Q: What does r²SCAN give for NaGdIn₁₁Al₃F₂₄ (#65) (remark: the magnetic order is undecided)?
A: The maximum local magnetic moment is 6.83 μ_B and the saturation magnetization is 0.11 T.

Q: What does r²SCAN+rVV10 give for VSbI₂ (#164)?
A: The maximum local magnetic moment is 2.66 μ_B, the saturation magnetization is 0.00 T and the lowest energy among non-FM spin configurations, referenced to FM is -7 meV per magnetic atom.

Q: What does r²SCAN give for K₂LiGdH₆ (#225)?
A: The maximum local magnetic moment is 6.83 μ_B, the saturation magnetization is 0.00 T and the lowest energy among non-FM spin configurations, referenced to FM is -1 meV per magnetic atom.

Q: What does r²SCAN give for Fe₂GaB₂ (#65)?
A: The maximum local magnetic moment is 1.57 μ_B, the saturation magnetization is 0.77 T, the unsigned degree of spin polarisation at E_F is 37 % and the lowest energy among non-FM spin configurations, referenced to FM is 6 meV per magnetic atom.

Task: estimate the r²SCAN result for BaAlSi (P4/nmm).
Answer: maximum local magnetic moment 0.07 μ_B, saturation magnetization 0.06 T and unsigned degree of spin polarisation at E_F 9 %

Q: What does r²SCAN give for PmCo₂Si₂ (#139) (remark: 4f moments left out)?
A: The maximum local magnetic moment is 0.68 μ_B, the saturation magnetization is 0.00 T, the unsigned degree of spin polarisation at E_F is 0.00 % and the lowest energy among non-FM spin configurations, referenced to FM is -12 meV per magnetic atom.

Task: estimate the r²SCAN result for L12 Pd3Au (Pm-3m) (remark: the magnetic order is undecided).
Answer: maximum local magnetic moment 0.26 μ_B, saturation magnetization 0.14 T, unsigned degree of spin polarisation at E_F 34 % and lowest energy among non-FM spin configurations, referenced to FM 3 meV per magnetic atom

Q: What does r²SCAN+U give for V₃O₄ (#109)?
A: The maximum local magnetic moment is 1.81 μ_B, the saturation magnetization is 0.00 T and the lowest energy among non-FM spin configurations, referenced to FM is -68 meV per magnetic atom.

Task: estimate the r²SCAN result for Pu4Ge3 (I-43d).
Answer: maximum local magnetic moment 4.83 μ_B, saturation magnetization 1.38 T, unsigned degree of spin polarisation at E_F 70 % and lowest energy among non-FM spin configurations, referenced to FM 44 meV per magnetic atom

Q: What does r²SCAN give for ScFeRh₂ (#225)?
A: The maximum local magnetic moment is 3.53 μ_B, the saturation magnetization is 0.90 T, the unsigned degree of spin polarisation at E_F is 57 % and the lowest energy among non-FM spin configurations, referenced to FM is 123 meV per magnetic atom.

Task: estimate the r²SCAN result for Sc5Mg12Al (P31m) (remark: the magnetic order is undecided).
Answer: maximum local magnetic moment 0.44 μ_B, saturation magnetization 0.00 T, unsigned degree of spin polarisation at E_F 0.00 % and lowest energy among non-FM spin configurations, referenced to FM 0.0 meV per magnetic atom

Q: What does r²SCAN give for Fe₄CoGa₂ (#166)?
A: The maximum local magnetic moment is 2.69 μ_B, the saturation magnetization is 1.57 T, the unsigned degree of spin polarisation at E_F is 43 % and the lowest energy among non-FM spin configurations, referenced to FM is 81 meV per magnetic atom.

Q: What does r²SCAN+rVV10 give for Eu₄Te₃ (#166) (remark: the magnetic order is undecided)?
A: The maximum local magnetic moment is 7.07 μ_B, the saturation magnetization is 1.37 T, the unsigned degree of spin polarisation at E_F is 100 % and the lowest energy among non-FM spin configurations, referenced to FM is 3 meV per magnetic atom.

Q: What does r²SCAN give for Ni₂RhO₄ (#74)?
A: The maximum local magnetic moment is 1.65 μ_B, the saturation magnetization is 0.16 T, the unsigned degree of spin polarisation at E_F is 100 % and the lowest energy among non-FM spin configurations, referenced to FM is -148 meV per magnetic atom.

Task: estimate the r²SCAN+U result for PdCr2O6 (Cmmm) (remark: the magnetic order is undecided).
Answer: maximum local magnetic moment 1.95 μ_B, saturation magnetization 0.52 T, unsigned degree of spin polarisation at E_F 83 % and lowest energy among non-FM spin configurations, referenced to FM 1 meV per magnetic atom

Q: What does r²SCAN+D4 give for chromium tritelluride (#2)?
A: The maximum local magnetic moment is 3.00 μ_B, the saturation magnetization is 0.00 T, the unsigned degree of spin polarisation at E_F is 0.00 % and the lowest energy among non-FM spin configurations, referenced to FM is -10 meV per magnetic atom.

Task: estimate the r²SCAN result for Zn₁₃VO₁₄ (#143) (remark: the magnetic order is undecided).
Answer: maximum local magnetic moment 1.48 μ_B, saturation magnetization 0.07 T, unsigned degree of spin polarisation at E_F 5 % and lowest energy among non-FM spin configurations, referenced to FM 0.0 meV per magnetic atom

Q: What does r²SCAN give for NbNi (#166) (remark: the magnetic order is undecided)?
A: The maximum local magnetic moment is 0.52 μ_B, the saturation magnetization is 0.00 T, the unsigned degree of spin polarisation at E_F is 0.00 % and the lowest energy among non-FM spin configurations, referenced to FM is -2 meV per magnetic atom.

Q: What does r²SCAN give for TiTaFe₄Al₂ (#123) (remark: the magnetic order is undecided)?
A: The maximum local magnetic moment is 0.34 μ_B, the saturation magnetization is 0.11 T, the unsigned degree of spin polarisation at E_F is 85 % and the lowest energy among non-FM spin configurations, referenced to FM is 2 meV per magnetic atom.

Task: estimate the r²SCAN result for Ho6Ni13Si3 (R-3m) (remark: 4f moments left out).
Answer: maximum local magnetic moment 0.51 μ_B, saturation magnetization 0.00 T, unsigned degree of spin polarisation at E_F 0.00 % and lowest energy among non-FM spin configurations, referenced to FM -10 meV per magnetic atom

Q: What does r²SCAN give for Mn₃Pd₆Bi (#12)?
A: The maximum local magnetic moment is 4.18 μ_B and the lowest energy among non-FM spin configurations, referenced to FM is -125.6 meV per magnetic atom.

Q: What does r²SCAN give for FeSn₃ (#64)?
A: The maximum local magnetic moment is 2.48 μ_B, the saturation magnetization is 0.29 T, the unsigned degree of spin polarisation at E_F is 7 % and the lowest energy among non-FM spin configurations, referenced to FM is 5 meV per magnetic atom.

Task: estimate the r²SCAN result for Ti₄Au₄C₃ (#123) (remark: the magnetic order is undecided).
Answer: maximum local magnetic moment 0.63 μ_B, saturation magnetization 0.06 T, unsigned degree of spin polarisation at E_F 17 % and lowest energy among non-FM spin configurations, referenced to FM 1 meV per magnetic atom

Task: estimate the HSE06 result for Ca₂BiMnO₆ (#36) (remark: the magnetic order is undecided).
Answer: maximum local magnetic moment 1.55 μ_B, saturation magnetization 0.16 T and lowest energy among non-FM spin configurations, referenced to FM 0.0 meV per magnetic atom

Q: What does r²SCAN+U give for BaAg23ZnNi7F48 (P-1) (remark: the magnetic order is undecided)?
A: The maximum local magnetic moment is 1.69 μ_B, the saturation magnetization is 0.07 T and the lowest energy among non-FM spin configurations, referenced to FM is -46 meV per magnetic atom.

Q: What does r²SCAN give for Zr₃Fe₂Ge₂Si (#63) (remark: the magnetic order is undecided)?
A: The maximum local magnetic moment is 2.36 μ_B, the saturation magnetization is 0.37 T, the unsigned degree of spin polarisation at E_F is 4 % and the lowest energy among non-FM spin configurations, referenced to FM is 0.0 meV per magnetic atom.

Q: What does r²SCANh give for Y16MnGa15O48 (Pm) (remark: the magnetic order is undecided)?
A: The maximum local magnetic moment is 3.24 μ_B and the saturation magnetization is 0.05 T.

Task: estimate the r²SCAN result for WCo6Pt (Amm2).
Answer: maximum local magnetic moment 1.79 μ_B, saturation magnetization 0.00 T, unsigned degree of spin polarisation at E_F 0.00 % and lowest energy among non-FM spin configurations, referenced to FM -6 meV per magnetic atom

Q: What does r²SCAN give for Li₂Al₂VO₅ (#2)?
A: The maximum local magnetic moment is 2.14 μ_B, the saturation magnetization is 0.00 T and the lowest energy among non-FM spin configurations, referenced to FM is -242 meV per magnetic atom.

Q: What does r²SCAN+U give for LiCa₆Co(SeO₃)₈ (#82) (remark: the magnetic order is undecided)?
A: The maximum local magnetic moment is 2.84 μ_B, the saturation magnetization is 0.07 T and the lowest energy among non-FM spin configurations, referenced to FM is 0.0 meV per magnetic atom.

As measured, Li2CuO2 (Immm) has an ordered moment of 0.92 μB (for Cu, very low temperature) and a saturation moment per atom of 0.198 μB (single crystal, in a saturating field, 1.45 K, pulsed-field magnetization to 60 T).
Task: estimate the r²SCAN+U result for Li2CuO2 (Immm).
Answer: maximum local magnetic moment 0.66 μ_B, saturation magnetization 0.00 T and lowest energy among non-FM spin configurations, referenced to FM -3 meV per magnetic atom

Task: estimate the r²SCAN+rVV10 result for Rb₂Co₃Ga₁₃ (#38).
Answer: maximum local magnetic moment 1.01 μ_B, saturation magnetization 0.00 T, unsigned degree of spin polarisation at E_F 0.00 % and lowest energy among non-FM spin configurations, referenced to FM -7 meV per magnetic atom